Compound & Space group & System & Method & Remark & Result & lab value \\
\hline
HfZrSi2O8 & P-4m2 & - & LAK & - & calculated smallest direct gap 4.099 eV & - \\
PtHgO2 & P21/c & +2% uniaxial strain along [010], other dimensions held & SevenNet-0 (machine-learned potential) & doubtful: it relaxed to a cell whose proportions differ from the given one's by over 8% & energy relative to the unstrained cell 1.568 meV/atom; uniaxial stress, positive in tension 1.620 GPa & - \\
InAlO3 & No. 194 & at 9 GPa & PBE & without LO-TO splitting & highest zone-center phonon frequency 790 cm-1 & - \\
SiS2 & No. 14 & +1.5% equibiaxial strain in (100) & r2SCAN+rVV10 & - & volume 23 Å³/atom & unstrained SiS2 (I-42d): volume 21.34 Å³/atom (diffraction) \\
Sn & No. 194 & - & GFN1-xTB (tight binding) & - & lowest optical phonon at the zone centre (negative if imaginary) 24.29 cm⁻¹ & - \\
BeZn3S4 & P3m1 & - & PBEsol+D3(BJ) & - & hole mass (harmonic mean over directions) 0.493 m_e & - \\
B2 TaW & - & - & PBEsol & - & calculated band gap 0.0 eV & - \\
PtCd3Se3Te & P4/mmm & - & r2SCAN & - & formation energy -0.4 eV/atom & - \\